Experiment gives BaS2 (C2/c) a band gap of 2.7 eV (film, 295 K, optical transmission). HSE03 gives barium sulfide (BaS2) in C2/c a calculated largest spacing between adjacent energy levels near the Fermi level of 2.498 eV and a calculated energy of the lowest unoccupied state relative to the highest occupied state of 2.498 eV.
As measured, SiO2 (amorphous) has an electron affinity of 0.9 eV (298 K). HSE06@PBE predicts that the (110) face of orthorhombic tridymite (SiO2) in C2221 (d_slab = 8.8 Å) has an E_vac − E_CBM of 4.04 eV.
PBEsol predicts that the (10-10) face of 2H-SiC in P63mc (slab thickness 16.0 Å, H-passivated) has an E_vac − E_CBM of 2.55 eV.
PBE predicts that the (11-20) face of PtSTe in P3m1 (d_slab = 3.8 Å) has a calculated lowest direct band-gap energy E_dir of 0.818 eV.
PBE+D3 predicts that the (110) face of β-SrSi2 in I41/amd (d_slab = 6.3 Å) has an E_vac − EF of 3.49 eV.
PET-OMat-S+D3(BJ) (machine-learned potential) predicts that Al4Sb2AsP in P-42m has an E_form of -0.23 eV per atom.
PBEsol predicts that the Sb_Cu defect in GeCu2O4 in Fddd (1 out of 8) (remark: doubtful) has a substitutional energy of -0.22 eV.
Experimentally, Ru (P63/mmc) has a work function of 4.6 eV (polycrystal). PBE gives the (111) face of Ru in Fm-3m (d_slab = 10.9 Å) an E_vac − EF of 4.96 eV.
vdW-DF gives an isolated sheet of tungsten sulfide (WS2) in P63/mmc (1-layer slab) a cleaving energy of 0.32 J m-2.
PET-OMAD-S (machine-learned potential) gives the (010) face of magnesium zinc oxide (MgZnO2) in C2/m (d_slab = 6.0 Å) a specific surface energy of 1.83 J m-2.
PW91 gives Sc4AlInN6 in C2/m a hole effective mass (harmonic mean over directions) of 0.481 m_0.
PW91 gives the (111) surface of AuBi2 in Fm-3m (8.2 Å film) (remark: doubtful: it includes the strain energy of another functional's geometry) a specific surface energy of 0.40 J m-2.
WC predicts that a (0001) film of NbC (about 9 Å thick, with Al for the outermost Nb) has an E_vac − EF of 4.96 eV.
PW91 predicts that the Ta_Sn defect in SnSiO4 in I41/amd (25% Ta-doped) (remark: doubtful) has a net spin magnetic moment per cell of 0.315 Bohr magnetons and a largest on-site spin moment of 0.059 Bohr magnetons.
SevenNet-l3i5 (machine-learned potential) gives a neutral Ge-on-Si antisite (site 1 of 2) in GeSi3O8 in Cmmm (24-atom cell, from the pure elements) a formation energy E_f of 3.26 eV.
As measured, ZnTe (F-43m) has a hole mass of 0.6 m_e (300 K). WC predicts that ZnTe in F-43m has a hole effective mass (harmonic mean over directions) of 0.161 m_0.